Simulation summary

## Pb4Cd2Se5Te in P-3m1, #164
PET-OMat-S (machine-learned potential) results
C44: 24.64 GPa
ν (Hill average): 0.318
speed of sound (longitudinal, polycrystalline): 3.106 km s⁻¹
polycrystalline transverse sound velocity: 1.603 km s⁻¹
Debye characteristic temperature from elastic data: 174.5 K

## HfSi4C4Sn in Cm, #8
GGA-PBEsol results
volume: 13.6 Å³ per atom

## MnNi6Cd in P-6m2, #187
r²SCAN results
volume: 12.0 Å³ per atom

## C2H6Zn in P21/c
HSE06+D3 results
remark: doubtful
CBM effective mass: 1.35 m₀

## C6H10Cl4N4Pt in P-1, #2, P = 3 GPa
HSE06+D3 results
lattice constant a: 6.787 Å
b lattice parameter: 6.691 Å
c lattice constant: 7.002 Å
calculated density: 2.885 g/cm³
average nearest-neighbor distance: 1.267 Å
minimum first-shell coordination distance d_min of Pt: 2.287 Å
experiment: C6H10Cl4N4Pt (P-1): a = 7.022 Å (293 K, powder X-ray diffraction, on the paper's own axes)

## LaHfNbO6 in P312, #149
r²SCAN results
C33: 152.0 GPa
C44: 55.21 GPa
ν (Hill average): 0.324
speed of sound (longitudinal, polycrystalline): 5.791 km s⁻¹
polycrystalline transverse sound velocity: 2.958 km s⁻¹
Debye characteristic temperature from elastic data: 407.0 K

## Ti2TaMo in P4/mmm, #123
MS1 results
remark: doubtful: it includes the strain energy of another functional's geometry
enthalpy of formation: 0.04 eV/atom

## LaHfP2 in R-3m, #166
PET-MAD-S 1.6 (machine-learned potential) results
remark: without LO-TO splitting
highest phonon wavenumber at q = 0 (without LO–TO splitting): 330 cm⁻¹

## C6H12Cl2HgN4Te3 in P-1, #2
HSE06+D3 results
calculated min. direct gap: 2.765 eV

## LaNiSnGe2 in I4mm
SevenNet-l3i5 (machine-learned potential) results
enthalpy of formation: -0.59 eV/atom

## TiNi3SiGe in P-6m2, #187
HSE results
remark: doubtful: it includes the strain energy of another functional's geometry
enthalpy of formation: -0.26 eV/atom

## ScPO4 in Cmcm
r²SCAN results
enthalpy of formation: -3.15 eV/atom

## UIrGa5 in P4/mmm, #123
MS0 results
calculated E_g: 0.00 eV

## Zr2VAu in P4/mmm
SCAN results
electronic density of states near the Fermi level (within about 0.2 eV): 1.103 states/eV per atom
⟨v_F⟩: 3.219 10⁵ m/s

## BaTeWO6 in P3, #143
GGA-PBEsol results
compression modulus: 50 GPa

## LuCoGe3 in I4mm, #107
HSE results
calculated E_g: 0.00 eV